Computed values

Ge5C(11-20) [P3m1], 3.8 Å film by r2SCAN meta-GGA → ionization potential 4.85 eV
PtCoOSe(11-20) [R3m], 6.1 Å film by DFT (PBEsol) → ionization potential 4.98 eV
GeSi3(010) [Pmc21], 13.4 Å film, hydrogen-capped by HSE06@PBE → ionization potential 4.73 eV
4H-lead iodide, nanosheet, 2 layers by RPBE+D3 → ionization potential 6.18 eV
PbTe [Fm-3m], (110) surface, 9.0 Å film by HSE06 hybrid DFT → ionization potential 4.96 eV; vs experiment: PbTe (Fm-3m): ionisation energy 5 eV (photoemission threshold)
Mg2H2O3 [P-3m1], nanosheet, 2 layers by revTPSS → ionization potential 3.86 eV
magnesium metasilicate (MgSiO3), film, in (100) orientation,, about 12 Å thick (on the ordered crystal's own axes), with Se for the outermost O by HSEsol → ionization potential 4.64 eV
rock-salt lithium hydride(110), 12.6 Å film by DFT (PBEsol) → ionization potential 4.19 eV
GaAl2N3, (010) film, about 14 Å thick ({110} on the underlying cubic axes) by DFT (PBE) → ionization potential 5.60 eV
Ca4PAsI2(010) [C2/m], 8.7 Å film by DFT (PBE) → ionization potential 3.87 eV
HfGeO4 [Cmmm], (010) surface, 10.0 Å film by HSE06@PBE → ionization potential 8.28 eV
InGaSe2 [P3m1], nanosheet, 1 layer by HSE06@PBE (remark: doubtful) → ionization potential 6.31 eV
alpha-germanium monosulfide, nanosheet, 3 layers by PBE0@PBE → ionization potential 5.60 eV; vs experiment: GeS (orthorhombic layered, Pnma): ionisation energy 5.74 eV (XPS)
BiInSb2Te6 [Cm], nanosheet, 2 layers by r2SCAN+rVV10 (remark: doubtful) → ionization potential 4.88 eV
xenotime yttrium phosphate(110), 7.3 Å film by DFT (PBEsol) → ionization potential 7.37 eV
NaLiAsPN4(100) [I-4], 9.9 Å film by DFT (PBEsol) → ionization potential 4.52 eV
boron nitride (BN), neutral Va_N in a sheet, 32-atom cell by HSE06@PBE → ionization potential 3.32 eV
MgInAlO4(11-20) [R3m], 6.6 Å film by DFT (PBEsol) → ionization potential 5.91 eV
CuGaS2 [Pmn21], (100) surface, 3.8 Å film by DFT (PBE) → ionization potential 5.18 eV
PbS, sheet by HSE06 hybrid DFT → ionization potential 4.65 eV
shcherbinaite (vanadium pentoxide), (010) face, 5.8 Å film by PBE+U → ionization potential 6.59 eV
orthorhombic tin selenide [Pnma], nanosheet, 1 layer by DFT-LDA → ionization potential 4.57 eV; vs experiment: SnSe (orthorhombic (GeS-type, Pnma)): ionisation energy 4.92 eV ((100) face, XPS secondary cut-off)
CdZnO2(11-20) [R3m], 5.1 Å film by DFT (PBE) → ionization potential 5.68 eV
BiSb3S3Te3, neutral S_Te (site 1 of 3) in a sheet, 20-atom cell by HSE06@PBE (remark: doubtful) → ionization potential 5.95 eV
c-silicon(001), 21.8 Å film, hydrogen-capped by DFT (PBEsol) → ionization potential 4.76 eV
ScInN2, (11-20) film, about 7 Å thick, with Al for the outermost Sc by DFT (PBE) → ionization potential 5.51 eV
GaNbO4 [Cmmm], (010) surface, 10.0 Å film by RPBE → ionization potential 6.97 eV
PbGeSSe(100) [Pmn21], 8.0 Å film by HSE06 hybrid DFT → ionization potential 5.04 eV
GeSi2(11-20) [P3m1], 5.9 Å film, hydrogen-capped by rSCAN → ionization potential 4.96 eV
Al4P2AsSb [R3m], (11-20) surface, 4.1 Å film by DFT (PBE) → ionization potential 5.64 eV
rutile germanium dioxide(101), 4.8 Å film by HSE06@PBE → ionization potential 9.46 eV
Ta2O5 [Cmmm], (010) surface, 13.0 Å film by DFT (PBEsol) → ionization potential 5.64 eV